{"compound": "MgCdNb2S7", "space_group": "C2", "method": "PBEsol", "E_f [eV per atom]": -0.77}
{"compound": "trigonal ordered K₁.₅Na₀.₅Mo₀.₅W₀.₅O₄", "space_group": "P3m1", "method": "r²SCAN", "E_f [eV per atom]": -2.31}
{"compound": "cubic PdZn₃N", "space_group": "Pm3̄m", "method": "r2SCAN+rVV10", "E_f [eV per atom]": 0.10}
{"compound": "trigonal Sr₃Fe₂PbO₉", "space_group": "P3̄m1", "method": "HSE06", "E_f [eV per atom]": -1.87}
{"compound": "monoclinic Cu₂CdSiSTe₃", "space_group": "Cm", "method": "PET-OMat-S (machine-learned potential)", "E_f [eV per atom]": -0.25}
{"compound": "Cs4PdPtH4", "space_group": "Cmmm", "method": "PBEsol", "E_f [eV per atom]": -0.28}
{"compound": "orthorhombic CaAg₂", "space_group": "Imma", "experiment": "formation enthalpy = -72.31 kJ/mol (KHg2 type, solution calorimetry)", "method": "PBEsol", "E_f [eV per atom]": -0.28}
{"compound": "orthorhombic ordered Ga₀.₅In₀.₅As₀.₇₅Sb₀.₂₅", "space_group": "Fmm2", "method": "MS2", "remark": "doubtful: it includes the strain energy of another functional's geometry", "E_f [eV per atom]": -0.21}
{"compound": "hexagonal Na₃Sr₃P₂Sb", "space_group": "P6̄2m", "method": "HSE06", "remark": "doubtful: it includes the strain energy of another functional's geometry", "E_f [eV per atom]": -0.88}
{"compound": "trigonal CaHg₂ZnS₄", "space_group": "P3m1", "method": "PBEsol", "E_f [eV per atom]": -0.72}
{"compound": "SrSnS2", "space_group": "R-3m", "method": "LDA", "remark": "doubtful: it includes the strain energy of another functional's geometry", "E_f [eV per atom]": -1.36}
{"compound": "monoclinic TaMoIr₁₀", "space_group": "C2/m", "method": "PET-OMat-S (machine-learned potential)", "E_f [eV per atom]": -0.32}
{"compound": "hexagonal Cu₃Al", "space_group": "P6₃/mmc", "experiment": "Cu3Al (phase not stated): formation enthalpy = -16.8 kcal/mol (298 K)", "method": "LDA", "remark": "doubtful: it includes the strain energy of another functional's geometry", "E_f [eV per atom]": -0.20}
{"compound": "tetragonal ScMgPt₂Al", "space_group": "I4̄m2", "method": "r2SCAN+SOC", "E_f [eV per atom]": -0.90}
{"compound": "rhombohedral Ba₃Mg₃AsN₂H₃", "space_group": "R3", "method": "PBEsol", "E_f [eV per atom]": -0.58}
{"compound": "rhombohedral HgSbAs", "space_group": "R3m", "method": "PET-OMat-S (machine-learned potential)", "remark": "doubtful: it relaxed to a cell whose proportions differ from the given one's by over 8%", "E_f [eV per atom]": 0.04}
{"compound": "cubic NbRhNi₄", "space_group": "F4̄3m", "method": "r²SCAN", "E_f [eV per atom]": -0.25}
{"compound": "trigonal Mo₂SnS₂Se₄", "space_group": "P3m1", "method": "optB88-vdW", "E_f [eV per atom]": -0.49}
{"compound": "orthorhombic ordered CaS₀.₂₅Se₀.₇₅", "space_group": "Pmmm", "method": "r²SCAN", "E_f [eV per atom]": -2.36}
{"compound": "MgZn2Se3", "space_group": "P31m", "method": "OFR2", "E_f [eV per atom]": -0.93}
{"compound": "ZnS", "space_group": "P42/mnm", "experiment": "ZnS (phase not stated): formation enthalpy = -205.6 kJ/mol (298 K)", "method": "HSE06", "E_f [eV per atom]": -0.93}
{"compound": "tetragonal LaCoSi₃", "space_group": "I4mm", "method": "HSE06", "remark": "doubtful: it includes the strain energy of another functional's geometry", "E_f [eV per atom]": -0.59}
{"compound": "Nb3RuCN3", "space_group": "Pm", "method": "PBEsol", "E_f [eV per atom]": -0.72}
{"compound": "Be4Se3O", "space_group": "P-43m", "method": "PBEsol", "E_f [eV per atom]": -1.05}